Simulation summary

* orthorhombic ScAl2B2N5 (Imm2), lattice fixed to that of GaAl2B2N5: HSE06+BSE E_b (lowest direct exciton) 0.358 eV, refractive index at 589 nm including excitonic effects 2.363
* tetragonal YMo5 (P4/mmm), lattice fixed to that of ScMo5: r²SCAN ρλ along the c-axis 16.03 10⁻¹⁶ Ω m²
* Cu2ZnTiS4 (I-42m): N12 frequency of the lowest Γ-point optical mode (negative values denote imaginary frequencies) 82.49 cm-1
* half-Heusler MgCuSb: mBEEF atomic volume 19.4 Å³/atom [experiment: volume = 19.55 Å³/atom (diffraction)]
* Cs3LuBrCl5 (P1): HSE (remark: without LO-TO splitting) highest Γ-point phonon frequency 260 cm-1
* tetragonal Sc2CS (I-42d): r²SCAN density 3.147 g/cm^3, nearest-neighbor distance averaged over all atoms 2.258 Å, cell length a 6.103 Å, unit cell dimension c 7.591 Å, avg. NN distance at the Sc site (2 neighbors) 2.143 Å
* orthorhombic Fe6CoNi2Si3 (Imm2): HSE12 theoretical energy gap 0.00 eV
* tetragonal LaAuGa6 (P4/mmm), biaxially strained by +2% in the (100) plane: GGA-PBEsol D(E) averaged from about 0.2 eV below to about 0.2 eV above E_F 0.264 states/eV per atom, ΔE vs. the undeformed cell 4.578 meV/atom, mean biaxial stress (tension positive) 1.618 GPa
* orthorhombic gallium (Cmcm), 6 GPa: GGA-PBEsol (remark: doubtful) cell length b 7.879 Å [experiment: Ga (Cmcm): a = 2.9, b = 8.13, c = 3.17 Å (257 K, diffraction, on the paper's own axes)]
* monoclinic Ni2VPO7 (Cm): HSE frequency of the lowest Γ-point optical mode (negative values denote imaginary frequencies) 134.1 cm-1
* tetragonal Rb2HfCl4Br2 (I4/mmm): HSE theoretical energy gap 4.87 eV
* orthorhombic Al2InGaNSb3 (Amm2): GGA-PBEsol theoretical energy gap 0.00 eV
* triclinic NiO2F2 (P-1), [010] axis strained uniaxially by -2.4%: r2SCAN+rVV10 ΔE vs. the undeformed cell 1.689 meV/atom, uniaxial tensile stress (negative in compression) -2.087 GPa
* orthorhombic vanadium phosphide (Cmcm): rev-vdW-DF2 theoretical energy gap 0.00 eV
* wurtzite CdSe (P63mc), +2% uniaxial strain along [1-100]: GGA-PBEsol atomic volume 28.3 Å³/atom [experiment: unstrained CdSe (P63mc): volume = 28.05 Å³/atom (diffraction)]
* alpha-cristobalite silica (P4_12_12), biaxially strained by +0.5% in the (001) plane: non-SCC DFTB (tight binding) ΔE vs. the undeformed cell 0.148 meV/atom, mean biaxial stress (tension positive) 0.351 GPa
* tetragonal Cu2CrS4 (P-42m), biaxially strained by -1% in the (001) plane: DFT-LDA frequency of the lowest Γ-point optical mode (negative values denote imaginary frequencies) 94.97 cm-1
* orthorhombic ordered SnPbS1.5Se0.5 (Pmmm): r²SCAN formation energy per atom -0.53 eV per atom
* trigonal GaAl2NP2 (P3m1): DFT-LDA (remark: doubtful: it includes the strain energy of another functional's geometry) formation energy per atom -0.52 eV per atom
* trigonal Ni2AgCuIn2 (P3m1), biaxially strained by -1% in the (11-20) plane: r²SCAN cell length a 4.334 Å, unit cell dimension c 5.449 Å, density 9.617 g/cm^3, nearest-neighbor distance averaged over all atoms 2.594 Å, shortest bond length from Cu to its first coordination sphere 2.543 Å, longest center-to-vertex distance in the Cu coordination polyhedron 3.213 Å
* orthorhombic Ni5Al (Cmmm), [001] axis strained uniaxially by -3%: EAM (force field) atomic volume 10.9 Å³/atom
* cubic Rb2NaIrF6 (Fm-3m): GLLB-SC theoretical smallest direct gap 4.202 eV
* tetragonal gallium phosphide (P4_2/mnm): r²SCAN (remark: without LO-TO splitting) highest Γ-point phonon frequency 400 cm-1 [experiment: GaP (F-43m): highest zone-centre phonon = 366 cm⁻¹ (300 K, infrared reflectivity)]
* orthorhombic ordered ZnSe0.75Te0.25 (Pmm2), applied [100]–[001] shear of +5.4%: TASK theoretical energy gap 2.19 eV
* tetragonal SrGa2B2N (I4/mmm), 5 GPa: GGA-PBEsol (remark: without LO-TO splitting) highest Γ-point phonon frequency 1348 cm-1
* monoclinic BaSr3AsSe2I (Pm): GGA-PBEsol conduction-band effective mass 0.35 m₀
* trigonal MgCd2O3 (P3m1): r²SCAN density 5.535 g/cm^3, nearest-neighbor distance averaged over all atoms 2.082 Å, cell length a 3.440 Å, unit cell dimension c 8.700 Å, avg. NN distance at the Cd site (4 neighbors) 2.186 Å
* trigonal CsTiO6Br (P312): GGA-PBEsol (remark: without LO-TO splitting) highest Γ-point phonon frequency 664 cm-1
* trigonal KMgRhCl6 (P312): BEEF-vdW (remark: without LO-TO splitting) highest Γ-point phonon frequency 312 cm-1
* trigonal SrMg2P2 (P-3m1): r²SCAN frequency of the lowest Γ-point optical mode (negative values denote imaginary frequencies) 129.7 cm-1, average lattice thermal conductivity at 300 K 7.650 W/(m·K), basal-plane (⊥ c) lattice thermal conductivity at T = 300 K 8.230 W/(m·K), lattice thermal conductivity in the c direction at 300 K 6.488 W/(m·K), orientation-averaged phonon thermal conductivity at 300 K for isotopically pure material 7.762 W/(m·K)
* tetragonal Cu2ZnI4 (I-42m), under uniaxial strain of +2% in the [100] direction, other dimensions fixed: rMS-RPBEl theoretical smallest direct gap 1.914 eV [experiment: Cu2ZnI4 (I-42m): band gap = 3.1 eV (film, optical absorption)]
* tetragonal WGaAl2 (I4/mmm): MACE-MPA-0 (machine-learned potential) formation energy per atom -0.11 eV per atom